Computed values

cubic cadmium selenide (space group F-43m), in the unit cell of CdS by PBE+D3 → calculated VBM–CBM gap 0.82 eV; vs lab value: unstrained CdSe (zincblende, F-43m): band gap 1.7 eV (300 K)
tetragonal InGaSe2 (indium gallium selenide) (space group I4cm) by r2SCAN+rVV10 → mean density of states in a window of roughly ±0.2 eV centred on E_F 0.093 states/eV per atom
Cu3Te2 (space group P4mm), +1.5% biaxial strain in the (001) plane by GGA-PBEsol → lattice constant a 4.054 Å, lattice constant c 5.819 Å, crystallographic density D_x 7.742 g/cc, average distance from each atom to its closest neighbor 2.602 Å, minimum first-shell distance around Cu 2.579 Å, longest Cu bond length in the first coordination shell 2.871 Å
In3NPAs (space group P3m1) by GGA-PBEsol → volume per atom 22.7 Å³/atom
trigonal NbAsBr (space group P3m1) by LDA (VWN) → calculated VBM–CBM gap 0.00 eV
cubic perovskite magnesium titanate by PBE+U (remark: without LO-TO splitting) → highest phonon wavenumber at q = 0 (without LO–TO splitting) 621 cm^-1; vs lab value: MgTiO3 (R-3): highest zone-centre phonon 714 cm⁻¹ (powder, 293 K, Raman spectroscopy)
monoclinic NiPdGeSi (space group Pm) by MACE-MPA-0 (machine-learned potential) (remark: without LO-TO splitting) → highest phonon wavenumber at q = 0 (without LO–TO splitting) 339 cm^-1
VTaC2 (space group R-3m), +0.75% uniaxial strain along [0001] by GGA-PBEsol → mean density of states in a window of roughly ±0.2 eV centred on E_F 0.399 states/eV per atom, Fermi-surface average of v_F 4.991 10⁵ m/s, strain energy E_s 0.709 meV per atom, uniaxial tensile stress (negative in compression) 3.648 GPa
HfScAuGa (space group F-43m) by GGA-PBE → volume per atom 19.4 Å³/atom
tetragonal Mn2Na2PAs (space group P4mm), FM spin arrangement by GGA-PBEsol → enthalpy of formation -0.37 eV atom⁻¹
rhombohedral SnGeO3 (space group R32) by r2SCAN+rVV10 → enthalpy of formation -1.31 eV atom⁻¹
tetragonal CdZnS2 (cadmium zinc sulfide) (space group P-4m2) by GGA-PBE → hole effective mass (harmonic mean over directions) 0.328 m_0